DFT results

As measured, Nd4Ni3O8 (I4/mmm) has a volume of 12.92 Å³/atom (diffraction).
Task: estimate the r2SCAN+U result for Nd₄Ni₃O₈ in No. 139.
Answer: atomic volume 13.2 A^3/atom

Task: estimate the DFT (r2SCAN) result for Pt₃Cu₂Zn₄ in No. 12.
Answer: atomic volume 13.7 A^3/atom